First-principles data

Task: estimate the DFT (r2SCAN) result for the (100) facet of ordered AgAlS0.5Se1.5 (C2) (slab thickness = 5.4 Å).
Answer: E_vac − E_CBM 4.72 eV

Q: What does HISS give for a thin film exposing the (111) face of ZrRb2Br6 (approximately 12 Å thick, indexed in the ordered unit cell, with Cs on the outermost Rb sites)?
A: The E_vac − E_CBM is 2.89 eV.

Task: estimate the DFT (r2SCAN) result for the (100) surface of Li2MnTeO6 (C2) (4.7 Å film).
Answer: E_vac − E_CBM 4.47 eV

Task: estimate the DFT (r2SCAN) result for a thin film exposing the (100) face of Tl3Na2Br5 (approximately 13 Å thick, indexed in the ordered unit cell, with In on the outermost Tl sites).
Answer: E_vac − E_CBM 3.26 eV

Task: estimate the DFT (LDA) result for the (100) facet of Cd3BeS4 (I-42m) (slab thickness = 5.6 Å).
Answer: E_vac − E_CBM 5.36 eV

Task: estimate the WC result for the (010) surface of ZnSe (Pmmn) (6.1 Å film).
Answer: E_vac − E_CBM 3.90 eV
Measurements on ZnSe (cubic, F-43m) find an electron affinity of 4.09 eV.

Q: What does HLE16 give for the (010) surface of CuAlSSe (Cc) (3.8 Å film)?
A: The E_vac − E_CBM is 4.04 eV.

Q: What does DFT (LDA) give for the (010) facet of CdS (Pmmn) (slab thickness = 19.1 Å)?
A: The E_vac − E_CBM is 4.86 eV.
When CdS (P63mc) is measured, the electron affinity is 4.5 eV (approximate value).

Task: estimate the hybrid DFT (HSE06) result for the (100) surface of Be2HgZn3S6 (C2) (11.1 Å film).
Answer: E_vac − E_CBM 3.37 eV

Task: estimate the DFT (r2SCAN) result for the (100) facet of PtCaH4 (Immm) (slab thickness = 3.9 Å).
Answer: E_vac − E_CBM 3.16 eV

Q: What does DFT (LDA) give for the (11-20) facet of Zn2HgTe3 (P3m1) (slab thickness = 4.4 Å)?
A: The E_vac − E_CBM is 3.41 eV.

Q: What does WC give for the (100) surface of CdSn4Se5 (I4/m) (9.3 Å film)?
A: The E_vac − E_CBM is 3.74 eV.

Q: What does DFT (PBEsol) give for the (010) facet of ordered In0.6Al0.4P0.6Sb0.4 (Cm) (slab thickness = 8.4 Å)?
A: The E_vac − E_CBM is 4.08 eV.

Task: estimate the DFT (LDA) result for the (100) facet of ZnSrBaP2 (Cmc21) (slab thickness = 8.5 Å).
Answer: E_vac − E_CBM 2.17 eV

Task: estimate the DFT (PBEsol) result for the (001) facet of NbO2 (P21/c) (slab thickness = 5.1 Å).
Answer: E_vac − E_CBM 4.18 eV

Task: estimate the DFT (r2SCAN) result for the (11-20) facet of CoBaF6 (R-3m) (slab thickness = 10.9 Å).
Answer: E_vac − E_CBM 8.09 eV

Q: What does hybrid DFT (HSE06) give for an isolated sheet of ordered SnPtS0.5Se3.5 (Cm) (1L) (remark: doubtful)?
A: The E_vac − E_CBM is 4.49 eV.

Task: estimate the DFT (PBEsol) result for the (001) facet of HfBaSe3 (Cmcm) (slab thickness = 5.2 Å).
Answer: E_vac − E_CBM 3.54 eV

Q: What does MGGAC give for the (001) facet of CdTe (Pnma) (slab thickness = 15.3 Å)?
A: The E_vac − E_CBM is 3.77 eV.
When CdTe (F-43m) is measured, the electron affinity is 4.28 eV.

Task: estimate the r2SCAN+D4 result for the (010) facet of Ba2SiO2S2 (P21/m) (slab thickness = 9.1 Å).
Answer: E_vac − E_CBM 2.08 eV

Task: estimate the DFT (LDA) result for the (11-20) facet of ZnLi4N2 (R-3m) (slab thickness = 3.6 Å).
Answer: E_vac − E_CBM 2.02 eV

Q: What does HISS give for the (010) surface of CdHgZnSe3 (Cm) (4.2 Å film)?
A: The E_vac − E_CBM is 3.54 eV.

Q: What does rVV10 give for a sheet of RhBr3 (C2/m) (2 layers)?
A: The E_vac − E_CBM is 4.97 eV.

Task: estimate the TASK result for the (010) facet of CsBr3 (Pnma) (slab thickness = 16.4 Å).
Answer: E_vac − E_CBM 3.61 eV

Task: estimate the DFT (r2SCAN) result for the (11-20) facet of ZnCsAs (P-6m2) (slab thickness = 8.4 Å).
Answer: E_vac − E_CBM 1.82 eV

Q: What does DFT (r2SCAN) give for the (101) facet of WCaO4 (I41/a) (slab thickness = 14.2 Å)?
A: The E_vac − E_CBM is 1.82 eV.

Task: estimate the hybrid DFT (HSE06) result for the (100) surface of RaSr2F6 (I4/mmm) (6.3 Å film).
Answer: E_vac − E_CBM 0.78 eV

Q: What does hybrid DFT (HSE06) give for the (010) surface of InGa3N2As2 (Cm) (5.4 Å film)?
A: The E_vac − E_CBM is 4.32 eV.

Task: estimate the hybrid DFT (HSE06) result for the (010) facet of GeSi5 (P21/m) (H-passivated thin film, t = 5.8 Å).
Answer: E_vac − E_CBM 3.05 eV

Q: What does BLYP give for a neutral V_Se center (next to 3 Al) in a sheet of AlInSe3 (45 atoms per supercell) (remark: doubtful)?
A: The E_vac − E_CBM is 5.41 eV.

Q: What does hybrid DFT (HSE06) give for the (010) facet of HfIn2SiO7 (Cm) (slab thickness = 4.4 Å)?
A: The E_vac − E_CBM is 3.52 eV.

Task: estimate the hybrid DFT (HSE06) result for the (100) facet of ordered In0.4Ga0.6As0.4Sb0.6 (Imm2) (slab thickness = 8.6 Å).
Answer: E_vac − E_CBM 3.90 eV